Computed values

1. trigonal ordered Hg0.125Cd0.875S0.75Te0.25 in P3m1: optB88-vdW average volume per atom 29 Å³ per atom
2. orthorhombic ordered In0.5Al0.5P0.5Sb0.5 in Pmm2, -1.2% uniaxial strain along [001]: PBEsol average volume per atom 27 Å³ per atom
3. rhombohedral ordered Cd0.4Zn0.6S0.6Se0.4 in R3m, +1.5% uniaxial strain along [0001]: r2SCAN average volume per atom 23 Å³ per atom
4. tetragonal Pt3Ti3Ge2Si in I-4m2: PET-MAD-S 1.6+D3(BJ) (machine-learned potential) average volume per atom 17 Å³ per atom
5. orthorhombic PbTiO3 (lead titanate) in Imma: PBE average volume per atom 12 Å³ per atom; vs measured: PbTiO3 (P4mm): volume = 12.62 Å³/atom (298 K, diffraction)
6. cubic Cu2Se (copper(I) selenide) in Pn-3m: LDA average volume per atom 22 Å³ per atom; vs measured: Cu2Se (F-43m): volume = 16.60 Å³/atom (diffraction)
7. WMoS4 in P-6m2: rev-vdW-DF2 average volume per atom 18 Å³ per atom
8. SiGe3O8 in Immm: rigid-ion Morse (force field) average volume per atom 9 Å³ per atom
9. trigonal ZrPbNAs in P3m1, at 2 GPa: rev-vdW-DF2 average volume per atom 22 Å³ per atom
10. cubic ordered Sc0.75In0.25N in Pm-3m: PET-OMAD-S (machine-learned potential) average volume per atom 12 Å³ per atom
11. orthorhombic Cu3AsS4 in Pmn2_1, -0.8% biaxial strain in the (001) plane: PET-MAD-S 1.6 (machine-learned potential) average volume per atom 18 Å³ per atom; vs measured: unstrained Cu3AsS4 (Pmn21): volume = 18.37 Å³/atom (diffraction)
12. monoclinic ordered Ge0.5Si2.5N4 in Pm, -1.6% biaxial strain in the (001) plane: PBE average volume per atom 11 Å³ per atom
13. rhombohedral KAsF6 in R-3: PBE average volume per atom 15 Å³ per atom; vs measured: volume = 14.17 Å³/atom (291 K, diffraction)
14. ZrHf3Si4 in Pm: r2SCAN average volume per atom 17 Å³ per atom
15. Ga3Al4PAs6 in Cm, -1% biaxial strain in the (100) plane: PBE average volume per atom 23 Å³ per atom
16. tetragonal VTa2Ti2N5 in I4mm: PBEsol average volume per atom 10 Å³ per atom